When orthorhombic Lu3AlO6 [Cmc21] is calculated with DFT-HSE06, the atomic volume is 12 Å³ per atom.
When C6H9TlF3NO [P21/c] is calculated with r2SCAN+D3(BJ), the atomic volume is 10 Å³ per atom.
We ran r2SCAN+SOC on tetragonal Ta2Sn [I4/mmm] and found that its atomic volume is 19 Å³ per atom.
We ran PET-OMat-S+D3(BJ) (machine-learned potential) on monoclinic Sr2BiSbO4BrCl [Pm] (2 GPa) and found that its atomic volume is 21 Å³ per atom.
When cubic NiBr2 (nickelous bromide) [Pa-3] is calculated with DFT-PBEsol (remark: not the ground state; doubtful), the atomic volume is 19 Å³ per atom. In the lab, NiBr2 (R-3m) shows a volume of 24.21 Å³/atom (diffraction).
We ran WC on Ga2TeS [P4/mmm] and found that its atomic volume is 22 Å³ per atom.
When monoclinic SrGe2I6 [C2/m] (-2% equibiaxial strain in (001)) is calculated with DFT (LDA), the atomic volume is 36 Å³ per atom.
When InAl3N2As2 [Cmm2] is calculated with PET-OMAD-S (machine-learned potential) (remark: doubtful: it relaxed to a cell whose proportions differ from the given one's by over 8%), the atomic volume is 17 Å³ per atom.
When tetragonal Mg2Au5P2 [P4/mmm] is calculated with r2SCAN+rVV10, the atomic volume is 18 Å³ per atom.
We ran SevenNet-l3i5 (machine-learned potential) on tetragonal BaCuPTe4 [I-4] and found that its atomic volume is 36 Å³ per atom.
We ran PET-OMat-S (machine-learned potential) on monoclinic InGa2AlAs4 [Pm] (uniaxially strained by +1.5% along [100]) and found that its atomic volume is 25 Å³ per atom.
We ran DFT-HSE06 on rhombohedral CsICl6 [R-3] and found that its atomic volume is 34 Å³ per atom.
When CBrN [P4/nmm] (at 0.5 GPa) is calculated with PET-OMAD-S+D3(BJ) (machine-learned potential), the atomic volume is 20 Å³ per atom.
We ran DFT-HSE06 on orthorhombic Al5Ga3N8 [C222] and found that its atomic volume is 9 Å³ per atom.
When trigonal CaMn2As2 [P-3m1] is calculated with DFT-r2SCAN (remark: not the ground state; doubtful), the atomic volume is 22 Å³ per atom.
We ran DFT-PBEsol on La2Ni4P3 [I-4m2] and found that its atomic volume is 16 Å³ per atom.
We ran DFT-PBEsol on Sc3MoN4 [P2/c] and found that its atomic volume is 11 Å³ per atom.
We ran DFT-r2SCAN on face-centered cubic iridium (-1.5% equibiaxial strain in (110)) and found that its atomic volume is 14 Å³ per atom. As measured, unstrained Ir (Fm-3m) has a volume of 14.15 Å³/atom (diffraction).
We ran PET-OMAD-S+D3(BJ) (machine-learned potential) on monoclinic In2Al5GaTe4S4 [Cm] (+1.2% equibiaxial strain in (100)) and found that its atomic volume is 25 Å³ per atom.
We ran MACE-MPA-0 (machine-learned potential) on orthorhombic MoRh2Co [Cmcm] and found that its atomic volume is 14 Å³ per atom.
We ran DFT-PBEsol on tetragonal LiSc2Ni [P4/mmm] and found that its atomic volume is 18 Å³ per atom.
We ran DFT-r2SCAN on AgIr2Cu21 [P2/m] and found that its atomic volume is 12 Å³ per atom.
We ran DFT-HSE06 on tetragonal ScAl2Ga2N5 [I-4m2] (-1% equibiaxial strain in (001)) and found that its atomic volume is 11 Å³ per atom.
When tetragonal Na2UO4 (sodium monouranate) [I4/mmm] is calculated with CHGNet 0.3.0 (machine-learned potential), the atomic volume is 16 Å³ per atom. Experiment gives Na2UO4 (Pccn) a volume of 14.49 Å³/atom (diffraction).